First-principles data

LAK predicts that Al3Ga3N4P2 in #8 (remark: doubtful: it includes the strain energy of another functional's geometry) has an E_form of -0.76 eV/atom.
PET-MAD-S 1.6 (machine-learned potential) gives GaSb in #205 (at 2 GPa) a volume per atom of 25.6 Å³ per atom.
PBE predicts that Ni2InBi in Pmn21 has a volume per atom of 17.9 Å³ per atom.
PBE+D3(BJ) gives CuAu-ordered Ga2SbAs an E_form of -0.19 eV/atom.
PBE gives wurtzite SiC a volume per atom of 10.5 Å³ per atom. Experiment gives it a volume of 10.34 Å³/atom (diffraction).
PBEsol predicts that NiFe3Li3O8 in #166 (remark: doubtful) has an E_form of -1.52 eV/atom.
MACE-MPA-0 (machine-learned potential) gives Ga4InP4Sb in #160 (remark: without LO-TO splitting) a maximum zone-center phonon frequency (no LO-TO splitting) of 352 cm⁻¹.
r2SCAN gives Ti3SrBa2O9 in #6 (-1.2% (001) biaxial strain) a volume per atom of 12.5 Å³ per atom.
rev-vdW-DF2 gives PbS in #186 a lowest zone-centre optic mode frequency (negative when imaginary) of 33.57 cm⁻¹.
PBE gives hausmannite (Mn3O4) (-0.75% [001] uniaxial strain) (remark: not the ground state) a mean strain normal to the load axis of 0.208 %.
PET-MAD-S 1.6 (machine-learned potential) predicts that cubic perovskite HgCsF3 (+1% (001) biaxial strain) has a volume per atom of 19.5 Å³ per atom. When unstrained HgCsF3 (Pm-3m) is measured, the volume is 19.09 Å³/atom (diffraction).
PBEsol gives NiCrSe2 in #164 a lattice constant a of 3.594 Å, a cell length c of 5.546 Å, a theoretical density of 7.190 g/cm³, an average nearest-neighbor distance ⟨dNN⟩ of 2.486 Å, a shortest Se–neighbor distance in the first coordination shell of 2.475 Å and a longest Se–neighbour distance in the first coordination sphere of 2.516 Å.
HSE06 predicts that InScO3 in #155 has a calculated band gap of 4.56 eV.
r²SCAN+rVV10 predicts that MnNa2F4 in #139 has a me* of 0.57 m₀.
PBEsol predicts that GaIn3Cu4O8 in #12 has a volume per atom of 13.0 Å³ per atom.
HSE06@PBE predicts that K3Cl2I in #187 has a calculated band gap of 4.28 eV.
r2SCAN predicts that Sn3SiGe4 in #215 has a Voigt–Reuss–Hill shear modulus of 40.67 GPa, a Young's modulus E in the Hill approximation of 99.46 GPa, an elastic tensor component C11 of 99.20 GPa, an elastic tensor component C12 of 40.08 GPa and an elastic tensor component C44 of 50.37 GPa.
rev-vdW-DF2 gives beta-P4S5 (+1.5% [001] uniaxial strain) an energy relative to the unstrained structure of 0.257 meV atom⁻¹ and a σ (uniaxial, tension positive) of 0.292 GPa.
PBE+D3(BJ) predicts that SbVSe4 in P-6m2 (+2% biaxial strain in the (11-20) plane) has a lattice constant a of 3.513 Å, a cell length c of 13.08 Å, a theoretical density of 5.888 g/cm³, an average nearest-neighbor distance ⟨dNN⟩ of 2.655 Å, a shortest V–neighbor distance in the first coordination shell of 2.536 Å and a longest V–neighbour distance in the first coordination sphere of 2.558 Å.
LDA predicts that PbNbO3 in Pm-3m has a volume per atom of 12.9 Å³ per atom.
MS2 gives MnGa4 in Im-3m a volume per atom of 16.6 Å³ per atom.
HSE06@PBE predicts that Al5Y2BN8 in #156 (at 9 GPa) has a calculated band gap of 2.82 eV.
LDA gives a 2D slab of MoTe2 (ε_biax = +0.5% in plane) a lowest zone-centre optic mode frequency (negative when imaginary) of 119.3 cm⁻¹.
r2SCAN gives AlGa3P2As2 in #38 (+2.4% [010] uniaxial strain) (remark: doubtful: it includes the strain energy of another functional's geometry) an energy relative to the unstrained structure of 7.909 meV atom⁻¹.